Simulation summary

We ran optB88-vdW on HgCl [I4/mmm] and found that its atomic volume is 28.1 Å3/atom. In experiments on it, the volume is 27.35 Å³/atom (diffraction).

We ran DFT (PBE) on Pt8In2Sb [P4/mmm] and found that its calculated density is 16.54 g/cm³, its mean NN distance is 2.790 Å, its a-axis length is 4.049 Å, its unit-cell parameter c is 11.71 Å and its mean distance between the antimony site and the 8 closest atoms is 2.706 Å.

We ran DFT (PBE) on Sn [Cmmm] and found that its average Fermi velocity is 13.07 10⁵ m/s.

We ran SevenNet-l3i5 (machine-learned potential) on cubic TaBiBa2O6 and found that its enthalpy of formation is -2.53 eV atom⁻¹.

When In4PAsSb2 [P3m1] is calculated with DFT (PBEsol) (remark: doubtful), the VRH shear modulus G is 16.92 GPa, the E_Hill is 45.57 GPa, the C11 is 69.77 GPa, the C12 is 48.16 GPa, the C13 is 27.77 GPa and the C33 is 97.74 GPa.

We ran rev-vdW-DF2 on 1T-titanium ditelluride (ε_biax = -2.4% in the (0001) plane, all other strains zero) and found that its wavenumber of the lowest-lying optical phonon at the Brillouin zone centre (negative if imaginary) is 101.4 cm^-1.

When WCu [P4/mmm] is calculated with DFT (PBEsol), the calculated density is 15.09 g/cm³, the mean NN distance is 2.615 Å, the a-axis length is 2.615 Å, the unit-cell parameter c is 3.980 Å and the mean distance between the copper site and the 14 closest atoms is 2.828 Å.

We ran PET-MAD-S 1.6 (machine-learned potential) on AlZn2V [P4/mmm] (-3% isotropic strain within the (100) plane) and found that its wavenumber of the lowest-lying optical phonon at the Brillouin zone centre (negative if imaginary) is 179.6 cm^-1.